DFT results

C2GeSn (P3m1) by TPSS (remark: doubtful: it includes the strain energy of another functional's geometry) -> formation energy from the elements 0.7 eV per atom
r-BN (R3m), +4.5% shear strain between [1-100] and [11-20] by vdW-DF-C09 -> theoretical VBM–CBM gap 3.8 eV [lab value: unstrained BN (3-layer polytype, R3m): optical gap = 5.95 eV (8 K, micro-photoluminescence)]
N4Ti3V2 (C2/m), at 4 GPa by SOGGA -> electronic density of states near the Fermi level (within about 0.2 eV) 0.295 states/eV per atom
Ta4FeCu3 (P4/mmm), on the lattice of Zr4FeCu3 by DFT-PBEsol -> electronic density of states near the Fermi level (within about 0.2 eV) 0.832 states/eV per atom, DOS spin polarization near E_F 17.83 %, maximum spin magnetic moment on a single atom 1.472 Bohr magnetons